Simulation summary

| crystal | symmetry | lab value | theory | result |
|---|---|---|---|---|
| rock-salt zirconium nitride | - | volume = 11.99 Å³/atom (diffraction) | r2SCAN | atomic volume 12.1 Å³ per atom |
| barium nickel niobate (01-12) surface | P-3m1 | - | r2SCAN | E_ads (H2O, metal/metalloid ion site) -0.97 eV; E_ads (CO, metal/metalloid ion site) -0.27 eV; E_ads(CO) − E_ads(H2O) on a metal or metalloid ion 0.70 eV |
| Ag7Cd4SnGe4S16 | P1 | - | r2SCANh | atomic volume 23.4 Å³ per atom |
| Hf4N3 | R-3m | - | r2SCAN | calculated density 13.55 g/cm^3; cohesive energy (E_coh) 7.38 eV/atom; Fermi-level density of states 0.291 per eV per atom |
| CrAl15Sb12As4 | R3m | - | HSEsol | calculated bandgap energy 0.61 eV |
| Sc3Zr2Sb3 | P63/mcm | - | r2SCAN | atomic volume 22.9 Å³ per atom |
| FeTi2O5 | C2/c | - | r2SCAN | B_0 188 GPa |
| Cu2CdSnTeS3 | Cm | - | the study of doping limits (r2SCAN, against HSE06's band edges) | n-type doping limit (E_CBM − E_F) 0.15 eV; p-type Fermi-level pinning energy above the valence-band maximum 0.14 eV |
| Pd5Ag2Sb (0 0 1) surface | I4/mmm | - | r2SCAN | surface energy per unit area 1.30 J m-2 |
| cobalt fluoride | P42/mnm | - | r2SCAN+U | magnetic moment per atom 0.00 μB per atom |
| CaY2O4 | Pnma | - | the RPA on two polymorphs (on r2SCAN's orbitals) | E_RPA − E_RPA(other polymorph) -4 meV atom⁻¹ |
| silver tetracyanoborate | P-43m | - | r2SCAN | magnetic moment per atom 0.00 μB per atom |